First-principles data

When YAgSn (space group P63mc) is calculated with GGA-PBEsol, the phonon-limited resistivity at 300 K along the best direction is 20.94 μΩ cm, the ratio of the highest to the lowest resistivity by direction is 2.79, the phonon-limited resistivity at 77 K by Ziman's formula is 4.93 μΩ cm, the rise of the phonon-limited resistivity with temperature at 300 K is 0.351 % per K, the Drude lifetime of the electrons at 300 K is 43.5 fs and the plasma energy in PBEsol is 2.05 eV.
When Ba₄P₂O (space group Cmce, no. 64) is calculated with a learned potential, harmonic, on a structure that the potential relaxed and DFT didn't, the lowest optical phonon at Γ (negative if imaginary) by a learned potential is -14 cm⁻¹, the highest phonon at Γ without the LO shift by a learned potential is 404 cm⁻¹, the lowest phonon among the waves that double the cell (negative if imaginary) by a learned potential is -18 cm⁻¹, the most imaginary phonon (negative, or 0 if there is none) by a learned potential is -18 cm⁻¹ and the top of the phonon spectrum by a learned potential is 405 cm⁻¹.
We ran r²SCAN on Er3Tl (space group Pnma) and found that its volume is 30.0 Å³ per atom.
When MoTa₂ (space group I4/mmm, no. 139) is calculated with r²SCAN, the shear modulus is 58 GPa and the Young's modulus is 159 GPa.
When Tl3AsS3 (space group R3m) is calculated with r²SCAN, the electronic permittivity by r2SCAN is 8.98.
When Y₄C₅ (space group Pbam, no. 55) is calculated with r2SCAN+rVV10, from the optical spectrum, the plasma energy of the free electrons is 3.32 eV.
We ran r²SCAN on the (101̄) surface of Ga₂Y₄O (space group P2₁/m, no. 11) and found that its work function is 3.54 eV.
When full-Heusler MnCo₂Ge is calculated with r²SCAN, the volume is 11.5 Å³ per atom.
When NbTaO₄ (space group C2/m, no. 12) is calculated with HSE, the theoretical band gap is 0.84 eV.
As measured, Sn4RuMg (I4/mcm) has a volume of 21.21 Å³/atom (diffraction). When Sn₄RuMg (space group I4/mcm, no. 140) is calculated with GGA-PBEsol, the volume is 21.3 Å³ per atom.
We ran r²SCAN on 1:2 ordered perovskite barium magnesium tantalate and found that its theoretical band gap is 3.87 eV.
When the (110) surface of TcTa (space group Pm3̄m, no. 221) is calculated with r²SCAN, the surface energy is 3.23 J/m².
We ran r2SCAN+rVV10 on Mg₂Si₂As₃P (space group C2, no. 5) and found that its density is 3.32 g/cm³, its energy above competing phases is 2 meV/atom and its cohesive energy is 3.68 eV/atom.
When Ga₄CdAs₄S (space group Cm, no. 8) is calculated with HSE, the theoretical least direct gap is 1.43 eV.
We ran r2SCAN+rVV10 on 1T-zirconium(IV) sulfide and found that its magnetic moment is 0.00 μB per atom.
When In₂ScS₄ (space group Imma, no. 74) is calculated with r²SCAN, the shear modulus is 17 GPa and the Young's modulus is 47 GPa.
When Al₂CuAgTe₄ (space group I4̄, no. 82) is calculated with r2SCAN with independent particles and HSE06's gap, where absorption reaches 1 per μm, the photon energy at which absorption reaches 1 per μm is 2.23 eV.
We ran ensemble Monte Carlo (on r2SCAN's valleys corrected by HSE06) on delafossite copper gallium oxide (remark: with imaginary phonons left out) and found that its mean velocity of electrons over their first 50 nm at 300 kV/cm is 2.15 10⁷ cm/s and its drift velocity of electrons at 300 kV/cm is 1.48 10⁷ cm/s.
We ran r²SCAN on Li₂KP (space group Pmmn, no. 59) and found that its lattice thermal conductivity in its best direction at 300 K by the Boltzmann equation in r2SCAN is 4.75 W/(m K).
We ran r²SCAN on orthorhombic potassium thioantimonate and found that its formation energy is -1.07 eV per atom.
We ran r²SCAN on Ru₂SmSi₂ (space group I4/mmm, no. 139) and found that its formation energy is -0.96 eV per atom.
When Al₃IrSc₃Si₂ (space group P6̄2m, no. 189) is calculated with r²SCAN, the formation energy is -0.93 eV per atom.
When Mn₄H₇ (space group P6₃/mmc, no. 194) is calculated with r2SCAN+rVV10, the volume is 7.9 Å³ per atom.
When stannite ZnCu₂GeTe₄ (temperature: 300) is calculated with Boltzmann equation in r2SCAN+rVV10, the mean width of the phonons, as a share of their frequency, at 300 K by the Boltzmann equation in r2SCAN is 1.11 % and the share of the lattice thermal conductivity that is tunnelling between modes at 300 K by the Boltzmann equation in r2SCAN is 0.91 %.
We ran r²SCAN on Dy4P3 (space group R-3m) and found that its formation energy is -1.59 eV per atom.
We ran G₀W₀@PBEsol on Mn₂TaB₄ (space group Immm, no. 71) and found that its lifetime of electrons at 2 eV by G0W0 from PBEsol is 5.2 fs, its inelastic mean free path of electrons at 2 eV by G0W0 from PBEsol is 2.0 nm, its inelastic mean free path of electrons at 5 eV by G0W0 from PBEsol is 0.9 nm, its lifetime of holes at 2 eV by G0W0 from PBEsol is 4.4 fs, its inelastic mean free path of holes at 2 eV by G0W0 from PBEsol is 1.3 nm and its ratio of majority to minority electrons' paths at 2 eV by G0W0 from PBEsol is 4.0.
When In₂Te₂S (space group Cc, no. 9) (temperature: 300) is calculated with HSE, the lattice thermal conductivity along c at 300 K by the Boltzmann equation in HSE06 is 3.02 W/(m K).
When CdPd₂Sr₂ (space group Immm, no. 71) is calculated with phonons alone in PBEsol, at 300 K, the mean free path of electrons at 300 K is 15.4 nm.
We ran r²SCAN on BiPb₃Ba₄O₁₂ (space group P2/m, no. 10) and found that its magnetic moment is 0.00 μB per atom.
We ran r²SCAN on Pd₆KSe₂ (space group P4/mmm, no. 123) and found that its phonon-limited resistivity at 300 K is 76.6 μΩ cm.
We ran r2SCAN+rVV10 on AgI2 (space group C2/m) and found that its bulk modulus is 22 GPa.
When InAg₃Ba₃ (space group Cmcm, no. 63) is calculated with r2SCAN with the coupling to phonons, the Sommerfeld coefficient γ in r2SCAN, with any correction for spin-orbit coupling is 17.03 mJ/(mol K²).